First-principles data

[PBEsol, with the gap widened to HSE06's] zinc-blende BeSe (space group F-43m), carriers: holes: electronic dielectric constant with a scissor shift to the HSE06 band gap = 5.5, ε_static (Eg widened to the HSE06 value) = 7.2
[r²SCAN] LiSbS2 (space group No. 12): clamped-ion dielectric permittivity ε(∞) = 7.17
[r²SCAN] MgAgGe (space group No. 129): magnetic moment = 0.00 μB per atom
[r²SCAN with independent particles and HSE06's gap, at long wavelengths] Ca2TaN3 (space group No. 12), gap: HSE06, wavelength: 589, thickness: 500: static refractive index in the independent-particle approximation = 2.75, static birefringence Δn (IPA) = 0.100
[r²SCAN] Li2In (space group No. 63): formation energy per atom = -0.36 eV per atom
[r²SCAN] Zr2Al3 (space group Fdd2): electrical resistivity of a square nanowire 8 nm wide at room temperature (r2SCAN) = 38.0 μΩ cm
[GGA-PBEsol] TiGeO4 (space group No. 13): clamped-ion dielectric permittivity ε(∞) = 6.10, lowest Γ-point optical vibrational wavenumber = 162 cm-1, ω_max(Γ) with LO–TO splitting = 789 cm-1, mean infrared-active phonon frequency = 265 cm-1
[HSE06] Li7Mg4N5 (space group No. 166): calculated band gap = 0.78 eV
[r²SCAN with independent particles and HSE06's gap] layered α-lithium aluminium oxide, gap: HSE06, wavelength: 589, thickness: 500: ε∞ (IPA) = 2.80
[PBEsol with the coupling to phonons] Sc3SnN (space group Pm-3m): linear specific heat coefficient = 9.28 mJ/(mol K²)
[r²SCAN] BiB3O6 (BIBO) (space group No. 146) (remark: without LO-TO splitting): highest Γ-point phonon frequency = 1461 cm-1 [experiment: BiB3O6 (C2): highest zone-centre phonon = 1484 cm⁻¹ (single crystal, 300 K, polarized infrared reflectivity)]
[PBEsol, at 300 K with vibrations] ErMgGa3 (space group No. 74): atomic volume at room temperature with phonon contributions (PBEsol) = 18.85 A^3/atom
[the Wannier-Mott model (on r²SCAN's masses and permittivity)] HgIn2S4 (space group Fd-3m): Wannier-Mott exciton radius = 48.1 Å, exciton binding energy in the hydrogenic Wannier model = 0.019 eV
[r²SCAN] Ru2MnGe (space group Fm-3m): root-mean-square Fermi speed ⟨v_F²⟩^(1/2) = 3.71 10⁵ m/s
[r²SCAN+rVV10] Hg2SnBr6 (space group No. 2): lowest Γ-point optical vibrational wavenumber = 13 cm-1, ω_max(Γ) with LO–TO splitting = 240 cm-1
[r²SCAN] Ac3GaO6 (space group No. 36): calculated band gap = 3.90 eV